Calculated properties

Q: What does r2SCAN+rVV10 give for trigonal Pt3 S1 Se4 Te1 in P3m1, No. 156?
A: The calculated band gap is 0.0 eV.

Q: What does evGW0@r2SCAN give for monoclinic O3 Sn2 in C2/m, No. 12 (-1% (001) biaxial strain)?
A: The calculated band gap is 2.5 eV.

Task: estimate the EV93 result for tetragonal Ag2 Cl4 Zn1 in I4̄2m, No. 121.
Answer: calculated band gap 2.9 eV

Q: What does WC give for orthorhombic Cu₂GeSe₃ in Imm2, No. 44 (+1% (010) biaxial strain)?
A: The calculated band gap is 0.0 eV.
As measured, unstrained Cu2GeSe3 (Imm2) has a band gap of 0.78 eV.

Task: estimate the HSEsol result for PtNi5 in P-6m2.
Answer: calculated band gap 0.0 eV

Task: estimate the MS-PBEl result for trigonal Hg1 Mg1 S2 in P3m1, No. 156.
Answer: calculated band gap 0.8 eV

Q: What does optPBE-vdW give for orthorhombic Al2 Ga1 N4 Y1 in Pmm2, No. 25 (+3.6% [010] uniaxial strain)?
A: The calculated band gap is 2.1 eV.

Q: What does hybrid DFT (HSE06) give for tetragonal Al1 Ga3 Y4 in P4/mmm, No. 123?
A: The calculated band gap is 0.0 eV.

Q: What does RS-DDH give for trigonal Se1 Zn1 in P3m1, No. 156 (keeping the ZnS lattice)?
A: The calculated band gap is 3.1 eV.
Experimentally, unstrained Se1 Zn1 (cubic, F-43m) has a band gap of 2.8 eV.

Task: estimate the WC result for rhombohedral La1 Li1 S1 Te1 in R3̄m, No. 166.
Answer: calculated band gap 2.0 eV

Task: estimate the AM05 result for orthorhombic C8 Ca3 Mg1 in Immm, No. 71.
Answer: calculated band gap 1.8 eV

Q: What does DFT-PBEsol give for rhombohedral C2 In1 K1 O6 in R3̄, No. 148 (+1.6% (0001) biaxial strain, out-of-plane dimension fixed)?
A: The calculated band gap is 3.3 eV.